## TlS [Immm]
r2SCAN+rVV10 results
cell volume per atom: 30 Å³ per atom
measured: TlS (I4/mcm): volume 25.76 Å³/atom (diffraction)

## tetragonal Cu1 Ga2 Li4 S8 Sb1 [#111]
an optimally tuned hybrid with spin-orbit coupling results
calculated band gap E_g: 2.5 eV